Calculated properties

compound  space group  system  measured  functional  remark  result
orthorhombic lanthanum dititanate  Cmc2_1, no. 36  -  -  r2SCAN with the gap of HSE06, with independent particles  -  extinction coefficient k of the film at 633 nm 0.00; index of refraction of the film at 633 nm 2.23
BCu2InSe4  I-42m, no. 121  -  -  hybrid HSE06, quasi-harmonic to first order  -  thermal expansion coefficient along the c axis at 300 K (HSE06) 16.4 ×10⁻⁶ K⁻¹
CuGe3Sr  I4mm, no. 107  -  -  r2SCAN  -  magnetic moment per atom 0.00 Bohr magnetons per atom
P2PtSi3(-112)  P1, no. 1  -  -  r2SCAN  -  surface energy σ 1.28 J m⁻²
N8ScZr6  Fm-3m, no. 225  -  -  r2SCAN  -  bulk modulus B 239 GPa
SrSi2O5  C2/c  -  -  HSE06  -  theoretical band-gap energy 6.38 eV
dysprosium ferrite (DyFeO3)  Pnma, no. 62  -  highest zone-centre phonon = 639.4 cm⁻¹ (powder, 80 K, Raman)  r2SCAN+U  without LO-TO splitting  highest phonon wavenumber at q = 0 (without LO–TO splitting) 654 1/cm
BaCu2GeSe4  P3121  -  -  r2SCAN+rVV10  -  ΔH_f -0.84 eV per atom
cadmium thiogallate (CdGa2S4)  -  -  density = 4.03 g/cm³ (defect chalcopyrite)  r2SCAN  -  ρ 3.95 g cm⁻³; ΔE vs. competing phases -30 meV atom⁻¹; atomization energy per atom 3.50 eV per atom
L10 CoPt  P4/mmm, no. 123  -  -  r2SCAN, from the optical spectrum  -  intraband plasma energy ħω_p 6.97 eV
Cu4Si2Y  P4_2/mnm, no. 136  spin-orbit: if heavy  -  r2SCAN  -  line resistivity at 8 nm linewidth and 300 K (square cross-section, r2SCAN with any spin-orbit coupling correction) 22.0 uOhm cm
BiLuO3  R3c, no. 161  -  -  HSE06  -  theoretical lowest direct bandgap 4.41 eV; theoretical band gap including spin-orbit coupling 3.74 eV
Be3Fe  Pm-3m, no. 221  -  -  r2SCAN  -  bulk modulus B 154 GPa
BaMg4Si3(101)  P4/mmm, no. 123  -  -  r2SCAN  -  work function Φ 2.24 eV
PbSb2O6-type SrSb2O6  P-31m  -  -  HSE06  -  theoretical lowest direct bandgap 5.06 eV
Mo3V(210)  Fm-3m, no. 225  -  -  r2SCAN  -  surface energy σ 3.38 J m⁻²
CaF10Mn2  C2, no. 5  -  -  HSE06  -  theoretical lowest direct bandgap 4.08 eV; ρ 2.91 g cm⁻³; ΔE vs. competing phases 38 meV atom⁻¹
K3O8V3  P-3m1, no. 164  -  -  r2SCAN+U  -  elastic shear modulus 36 GPa; Young modulus 90 GPa
Ag2CdGeS4  Pmn21  -  -  perturbation theory (r2SCAN)  -  high-frequency dielectric constant ε_∞ used in the AMSET calculation 6.3
ZrTaN  P4/nmm  -  -  r2SCAN  -  plasma frequency anisotropy ω_p,mid/ω_p,max along the principal axes 1; integrated solar absorptance A_sol of an optically flat surface 41 %; daylight transmittance at a film thickness of 10 nm 31 %; Q_LSP (−ε′/ε″) at 633 nm 0.31; optical reflectance for 633 nm light 59 %; reflectance contrast between polarisations at 633 nm 5 points
Nb4Sb2Ta  I4/mmm, no. 139  -  -  r2SCAN+rVV10  -  bulk modulus B 81 GPa
Pb3SnTe4  Cmmm  -  -  r2SCAN+rVV10  -  elastic shear modulus 29 GPa; Young modulus 71 GPa
TiWZn(001)  P4/nmm, no. 129  -  -  r2SCAN  -  surface energy σ 1.22 J m⁻²
dinickel germanide (Ni2Ge)  P6_3/mmc, no. 194  (11-24) surface plane, NSP calculation  -  r2SCAN  -  surface energy σ 1.62 J m⁻²